Calculated properties

When ZrGeSiO6 (#3) (at 10 GPa) is calculated with r2SCAN meta-GGA, the volume is 16.4 Å³ per atom.
When orthorhombic NiGe (#62) is calculated with DFT (PBEsol), the volume is 13.1 Å³ per atom. Experiment gives it a volume of 13.40 Å³/atom (diffraction).
When CaMgOS (#160) (at 5 GPa) is calculated with DFT (PBE), the volume is 15.3 Å³ per atom.
We ran LAK on Ag5PS4Cl2 (#38) and found that its volume is 23.1 Å³ per atom. As measured, it has a volume of 21.53 Å³/atom (diffraction).
We ran MACE-MPA-0 (machine-learned potential) on Ta3Al3C5 (P63/mmc) (at 20 GPa) and found that its volume is 10.5 Å³ per atom.
When Nb2SiS (#44) is calculated with DFT (PBEsol), the volume is 15.8 Å³ per atom.
When NaLuTi2O6 (#38) is calculated with DFT (PBE), the volume is 11.8 Å³ per atom.
We ran PET-MAD-S 1.6 (machine-learned potential) on InGa3As2Sb2 (P3m1) and found that its volume is 27.3 Å³ per atom.
We ran MACE-MPA-0+D3(BJ) (machine-learned potential) on Sc2GaAlN4 (Imm2) (+1% uniaxial strain along [010]) and found that its volume is 10.3 Å³ per atom.
When HfSiC2 (R3m) is calculated with SevenNet-l3i5 (machine-learned potential), the volume is 13.6 Å³ per atom.
We ran PET-OMat-S (machine-learned potential) on TiWSi4 (#22) and found that its volume is 13.9 Å³ per atom.
We ran rev-vdW-DF2 on W2SeTe3 (#156) (-1.2% uniaxial strain along [11-20]) and found that its volume is 24.1 Å³ per atom.
When Ta5Ti2Ru7 (P4/mmm) (+0.75% biaxial strain in the (001) plane) is calculated with PET-OMat-S (machine-learned potential), the volume is 15.7 Å³ per atom.
When Zr3Ti3WN7 (#8) is calculated with MACE-MPA-0 (machine-learned potential), the volume is 10.9 Å³ per atom.
We ran DFT (PBE) on Hf6CN5 (#12) (-0.8% uniaxial strain along [100]) and found that its volume is 11.8 Å³ per atom.
When rhombohedral GeSe (#160) (-1% biaxial strain in the (0001) plane) is calculated with DFT (PBE), the volume is 23.5 Å³ per atom. In experiments on unstrained GeSe (Pnma), the volume is 22.57 Å³/atom (diffraction).